Calculated properties

compound & symmetry & case & theory & Néel temperature by the force theorem [K] & measured \\
\hline
B35 iron monogermanide & - & transition: Néel & PBE force theorem, Monte Carlo & 416 & Néel temperature 412 K (B35) \\
orthorhombic CsCoO₂ & P2₁2₁2₁ & transition: Néel & PBE force theorem, Monte Carlo & 484 & CsCoO2 (Cmce): Néel temperature 423.7 K (by muon-spin relaxation) \\
rhombohedral NiTcO₃ & R3c & transition: Néel & PBE force theorem, Monte Carlo & 570 & - \\
tetragonal CrF₂ (chromous fluoride) & I4/mcm & transition: Néel & PBE force theorem, Monte Carlo & 509 & CrF2 (distorted rutile, P21/c): Néel temperature 53 K (neutron diffraction) \\
tetragonal LiRuWO₆ & P4̄2₁m & transition: Néel & PBE force theorem, Monte Carlo & 87 & - \\
orthorhombic KPdCrF₆ & Pmmm & transition: Néel & PBE force theorem, Monte Carlo & 136 & - \\